Within mBEEF, PdPtB (space group Pmn21) (1 + 1 superlattice) is found to have a volume of 12.6 A^3/atom.
ordered Cs0.5Rb0.5BrCl2 (space group No. 166) (1 + 1 superlattice) was studied in HSE06, where its volume equals 33.8 A^3/atom.
W2IrRh (space group No. 51) (1 + 1 superlattice) was studied in AM05, where its volume equals 14.4 A^3/atom.
Within PET-MAD-S 1.6+D3(BJ) (machine-learned potential), RbBrF (space group No. 139) is found to have a volume of 26.1 A^3/atom.
Hf4Ir3Rh3 (space group Cmme) (2 + 2 superlattice) was studied in r2SCAN, where its volume equals 16.7 A^3/atom.
Within LAK, TiN (titanium nitride) is found to have a volume of 9.8 A^3/atom. When TiN (Fm-3m) is measured, the volume is 9.49 Å³/atom (diffraction).
TiGeO4 (space group No. 4) (4 + 4 superlattice) was studied in HSE06, where its volume equals 18.8 A^3/atom.
Within HSEsol, TiMgGa (space group P63/mmc) is found to have a volume of 16.5 A^3/atom.
Cr4BC (space group No. 125) (1 + 1 superlattice) was studied in HSE12, where its volume equals 8.7 A^3/atom.
Within WC, Mg2ZnAs2 (space group No. 156) is found to have a volume of 20.0 A^3/atom.
LaYNi2Au (space group Pmma) (2 + 2 superlattice) was studied in r2SCAN, where its volume equals 20.2 A^3/atom.
Within SG4, Ni4In3Sn3 (space group No. 10) (1 + 1 superlattice) is found to have a volume of 17.6 A^3/atom.